Simulation summary

Na3BiO4 in Cmmm, -1.6% biaxial strain in the (001) plane | GGA-PBEsol | V/N 12.7 Å^3/atom; vs experimental value: unstrained Na3BiO4 (P2/c): volume = 13.08 Å³/atom (diffraction)
W₂TiReS₈ in P3m1, trigonal, uniaxially strained by -2% along [112̄0] | PBE+D3(BJ) | V/N 17.3 Å^3/atom
GeC₃O₈ in C2, monoclinic | MACE-MPA-0+D3(BJ) (machine-learned potential) | V/N 9.2 Å^3/atom
WSeTe in P3̄m1, trigonal, +1% isotropic strain within the (0001) plane | r2SCAN+D3(BJ) | V/N 23.3 Å^3/atom
Pb₃CdSn₂Te₆ in Amm2, orthorhombic, -1% isotropic strain within the (100) plane | GGA-PBE | V/N 32.8 Å^3/atom
LiIn₃ in Pm3̄m, cubic | r²SCAN | V/N 22.9 Å^3/atom
SnWO₅ in I4mm, tetragonal, at 3 GPa | BLYP | V/N 19.3 Å^3/atom
rocksalt indium nitride in Fm3̄m, cubic, +1.5% isotropic strain within the (001) plane | RPBE | V/N 13.5 Å^3/atom; vs experimental value: unstrained InN (P63mc): volume = 15.39 Å³/atom (diffraction)
RbNbN₂ in R3̄m, rhombohedral | PET-OMat-S (machine-learned potential) | V/N 15.0 Å^3/atom
CdHg₅Te₆ in Pm, monoclinic | PET-OMat-S (machine-learned potential) | V/N 37.0 Å^3/atom
fluorite-type cobalt disilicide, uniaxially strained by -0.5% along [111] | GGA-PBEsol | V/N 12.5 Å^3/atom; vs experimental value: unstrained CoSi2 (Fm-3m): volume = 12.87 Å³/atom (diffraction)
YAlN₂ in Ima2, orthorhombic | GGA-PBE | V/N 14.4 Å^3/atom
iridium | r2SCAN+rVV10 | V/N 14.1 Å^3/atom; vs experimental value: volume = 14.15 Å³/atom (diffraction)
Au in Fm-3m | r²SCAN | V/N 17.6 Å^3/atom; vs experimental value: volume = 16.88 Å³/atom (293 K, diffraction)
TiO2 in Pnma | Buckingham (force field) (remark: doubtful: it relaxed to a cell whose proportions differ from the given one's by over 8%) | V/N 17.2 Å^3/atom; vs experimental value: TiO2 (P42/mnm): volume = 10.41 Å³/atom (diffraction)
SnGeSi2O8 in C2, +1% biaxial strain in the (010) plane | MACE-MPA-0 (machine-learned potential) | V/N 17.0 Å^3/atom
TiSi3O8 in I-42d, I-4 order | rigid-ion Morse (force field) | V/N 18.4 Å^3/atom
RbSrFe₄As₄ in C2/m, monoclinic | SevenNet-l3i5 (machine-learned potential) | V/N 19.4 Å^3/atom
TiBiSc₂O₆ in R3, rhombohedral | PET-OMat-S (machine-learned potential) | V/N 12.7 Å^3/atom
Sr₂SnS₄ in Ama2, orthorhombic, +1.2% isotropic strain within the (010) plane | MACE-MPA-0 (machine-learned potential) | V/N 28.0 Å^3/atom; vs experimental value: unstrained Sr2SnS4 (Ama2): volume = 26.61 Å³/atom (diffraction)
alpha-quartz SiO2 in P3221 | GGA-PBEsol | V/N 12.9 Å^3/atom; vs experimental value: volume = 12.58 Å³/atom (diffraction)
δ-WN in P-6m2 | RPBE | V/N 10.5 Å^3/atom; vs experimental value: volume = 10.23 Å³/atom (diffraction)
zincblende niobium nitride | SevenNet-l3i5 (machine-learned potential) | V/N 13.7 Å^3/atom; vs experimental value: NbN (Fm-3m): volume = 10.50 Å³/atom (diffraction)
TlAg₃Se₂ in C2/m, monoclinic | PET-OMAD-S (machine-learned potential) | V/N 22.5 Å^3/atom
B2 NiSi in Pm-3m | MACE-MPA-0 (machine-learned potential) | V/N 11.1 Å^3/atom; vs experimental value: NiSi (Pnma): volume = 12.10 Å³/atom (diffraction)
GaAuH₂O₄ in Pm, monoclinic | GGA-PBE | V/N 9.4 Å^3/atom
wurtzite SiGe in P6₃mc, hexagonal | revPBE | V/N 22.4 Å^3/atom
CoTiAl in F4̄3m, cubic | r²SCAN | V/N 16.4 Å^3/atom
Au₃Ga in Pm3̄m, cubic | WC | V/N 17.1 Å^3/atom
tin disulfide in I4/m, tetragonal | LDA | V/N 26.5 Å^3/atom
Ba2ZrTiO6 in Amm2, +2% biaxial strain in the (100) plane | GGA-PBE | V/N 14.8 Å^3/atom
cubic lithium sulfide, +3.6% isotropic strain within the (110) plane | r²SCAN | V/N 16.5 Å^3/atom; vs experimental value: unstrained Li2S (Fm-3m): volume = 15.62 Å³/atom (diffraction)